Poisson's ratio: calculated and measured

AlB2-type CrB2
- calculated, DFT (PBEsol): 0.267
- calculated, HSE06 hybrid DFT: 0.147
- calculated, PBE0: 0.16
- calculated, DFT-LDA: 0.255
- calculated, r2SCAN meta-GGA: 0.163
- expt.: 0.206 (single crystal, 300 K, rectangular parallelepiped resonance)
- expt.: 0.207 (300 K, Hill average of measured elastic constants)

C15 ZrFe2
- calculated, DFT (PBEsol): 0.314
- calculated, DFT-LDA: 0.345
- calculated, HSE06 hybrid DFT: 0.262
- calculated, DFT (PBE): 0.296
- calculated, r2SCAN meta-GGA: 0.238
- expt.: 0.26 (polycrystal, derived from the sound-velocity E and G of Okada et al.)

α-SnF2 (C2/c)
- calculated, r2SCAN meta-GGA: 0.21
- expt.: 0.216 (monoclinic, single crystal, 293 K, Hill average of single-crystal constants, ultrasonic pulse)

Ruddlesden-Popper SrLa2Al2O7
- calculated, r2SCAN meta-GGA: 0.27
- expt.: 0.203